Computed values

- Mo2AsS2 (space group P-1), neutral S on the As site, 30-atom cell, from the pure elements: BEEF-vdW (remark: doubtful: it includes the strain energy of another functional's geometry) ΔE_f -0.66 eV
- CaPdAgSi2 (space group I-4m2), (100)-oriented surface, 4.2 Å film: LDA (remark: doubtful) N(E) within ~0.2 eV of E_F 0.381 states/eV per atom
- chalcopyrite-type ZnSiP2: HSE12s incompressibility 93 GPa; vs measured: bulk modulus 97.5 GPa (powder)
- Ti2Ni3Cu3 (space group R32), (10-10)-oriented surface, 7.8 Å film: SOGGA calculated bandgap energy 0.00 eV
- PtPdAgGa (space group P4mm), neutral Ag on the Pt site, 32-atom cell, from the pure elements: r²SCAN ΔE_f 0.91 eV
- ScHfN2 (space group P63/mmc), neutral Sc on the Hf site, 32-atom cell: r2SCAN+SOC N(E) within ~0.4 eV of E_F 0.256 states/eV per atom
- RbCdIrCl6 (space group C2): r²SCAN cell volume per atom 29.8 Å³/atom
- CoSe2, (001) film, about 10 Å thick: LDA N(E) within ~0.2 eV of E_F 0.779 states/eV per atom
- ordered PtS0.2Se1.8 (space group P3m1), neutral Se vacancy (site 7 of 9), 45-atom cell: r²SCAN N(E) within ~0.4 eV of E_F 0.237 states/eV per atom
- Te2SeSO8 (space group Cm): HSE calculated bandgap energy 4.21 eV
- IrBiO4, (001) film, about 7 Å thick (on the ordered crystal's own axes), with P for the outermost Bi: GGA-PBEsol IP 7.04 eV
- CuAg3Al3 (space group R3): r²SCAN cell volume per atom 15.5 Å³/atom